Experiment gives bulk SnS (orthorhombic, Pnma) a smallest direct gap of 1.3 eV (approximate). Calculations on a freestanding sheet of α-tin monosulfide [Pnma, no. 62] (1L) with HSE06@PBE (remark: doubtful) yield a calculated smallest direct gap of 2.230 eV.
In the lab, bulk Cu2GeSe3 (Cc) shows a band gap of 0.81 eV (300 K, optical absorption edge). Calculations on the (010) face of copper germanium selenide [Cc, no. 9] (17.6 Å slab) with SCAN yield a calculated smallest direct gap of 0.231 eV.